{"compound": "rhombohedral zinc metastannate (ZnSnO3)", "space_group": "R3c, No. 161", "system": "(0001) plane strained biaxially by +2%", "method": "PBE", "remark": "without LO-TO splitting", "top optical phonon [cm⁻¹]": 616}
{"compound": "rhombohedral ZnCdGaAl3O8", "space_group": "R3m, No. 160", "method": "MACE-MPA-0 (machine-learned potential)", "remark": "without LO-TO splitting", "top optical phonon [cm⁻¹]": 760}
{"compound": "triclinic PdPtS4O10", "space_group": "P-1, No. 2", "method": "rVV10", "remark": "without LO-TO splitting", "top optical phonon [cm⁻¹]": 989}
{"compound": "orthorhombic GaAl2AsSb2", "space_group": "Imm2, No. 44", "system": "at 6 GPa", "method": "r2SCAN", "remark": "without LO-TO splitting", "top optical phonon [cm⁻¹]": 392}
{"compound": "zincblende indium(III) antimonide", "space_group": "F-43m, No. 216", "system": "(001) plane strained biaxially by +3%", "observed": "unstrained InSb (zinc blende, F-43m): highest zone-centre phonon = 180 cm⁻¹ (Raman spectroscopy)", "method": "PBEsol", "remark": "doubtful: differences from other cells or methods may come from unequal k-meshes, smearings or other settings; without LO-TO splitting", "top optical phonon [cm⁻¹]": 168}
{"compound": "tetragonal Si2CGe", "space_group": "I-42d, No. 122", "system": "(001) plane strained biaxially by -1%", "method": "LDA", "remark": "without LO-TO splitting", "top optical phonon [cm⁻¹]": 722}
{"compound": "rhombohedral PbGeCl4", "space_group": "R-3m, No. 166", "method": "PET-OMat-S (machine-learned potential)", "remark": "without LO-TO splitting", "top optical phonon [cm⁻¹]": 181}
{"compound": "orthorhombic Hf2WNbO8", "space_group": "Cmmm, No. 65", "method": "PET-OMat-S (machine-learned potential)", "remark": "without LO-TO splitting", "top optical phonon [cm⁻¹]": 771}
{"compound": "MoSe2", "system": "sheet, +2% uniaxial strain in its plane, at right angles to a shortest lattice vector", "method": "optB86b-vdW", "remark": "without LO-TO splitting", "top optical phonon [cm⁻¹]": 345}
{"compound": "monoclinic Sr2HfTaO6", "space_group": "C2/m, No. 12", "method": "MACE-MPA-0 (machine-learned potential)", "remark": "without LO-TO splitting", "top optical phonon [cm⁻¹]": 689}
{"compound": "cubic aluminum antimonide (AlSb)", "space_group": "F-43m, No. 216", "observed": "highest zone-centre phonon = 319 cm⁻¹ (infrared reststrahlen reflectivity)", "method": "r2SCAN", "remark": "without LO-TO splitting", "top optical phonon [cm⁻¹]": 314}
{"compound": "B2 AlPd", "space_group": "Pm-3m", "method": "PBEsol", "remark": "without LO-TO splitting", "top optical phonon [cm⁻¹]": 239}